Calculated properties

compound	space group	system	functional	remark	atomic volume [A^3/atom]	expt.
Mg3Dy	Fm-3m, No. 225	-	rMS-RPBEl	not the ground state	25.8	volume 24.27 Å³/atom (diffraction)
HfTi2Cu4Si4	Imm2, No. 44	-1% biaxial strain in the (010) plane	GGA-PBEsol	-	13.5	-
Cu5Ni3	Cmmm, No. 65	-	GGA-PBEsol	-	10.9	-
silver nickelate	C2/c, No. 15	-	r2SCAN meta-GGA	-	11.4	AgNiO2 (R-3m): volume 11.45 Å³/atom (diffraction)
CoPd7	Fm-3m, No. 225	-	GGA-PBEsol	-	14.2	-
Ca2Hg3Cu2	C2/m	-	PET-OMat-S (machine-learned potential)	-	22.1	-
Ti3Pd2PtGe2Si	Amm2, No. 38	+2% uniaxial strain along [001]	PET-OMat-S (machine-learned potential)	-	15.6	-
Ca8Ni3Pt	Pm, No. 6	-	r2SCAN meta-GGA	-	29.3	-
GaAl2P3	Cc, No. 9	+1% uniaxial strain along [100]	HSE06 hybrid DFT	-	20.5	-
MgZnO2	C2/m, No. 12	at 16 GPa	GGA-PBEsol	-	8.8	-
RbNa2Cu3P2	R-3m, No. 166	-	r2SCAN meta-GGA	-	20.4	-
Ge2SeTe	Pm, No. 6	-	rev-vdW-DF2	-	26.9	-
ScRuC2	P4/nmm, No. 129	-	WC	-	11.6	-
Mn2Mo3Pt2Ni3	P4/mmm, No. 123	-1% biaxial strain in the (110) plane	GGA-PBEsol	-	13.1	-
TaNbSi3C5	P3m1, No. 156	+2% uniaxial strain along [1-100]	GGA-PBEsol	-	12.0	-
C38H22	P2_1/c, No. 14	-	PET-MAD-S 1.6+D3(BJ) (machine-learned potential)	-	10.4	volume 10.64 Å³/atom (173 K, diffraction)